First-principles data

KBiO2 (space group R-3m)
functional: SevenNet-0 (machine-learned potential)
volume: 18 Å³/atom
experiment: KBiO2 (C2/c): volume 18.92 Å³/atom (diffraction)

TbNi9Si2 (space group I41/amd)
functional: DFT (PBE)
volume: 12 Å³/atom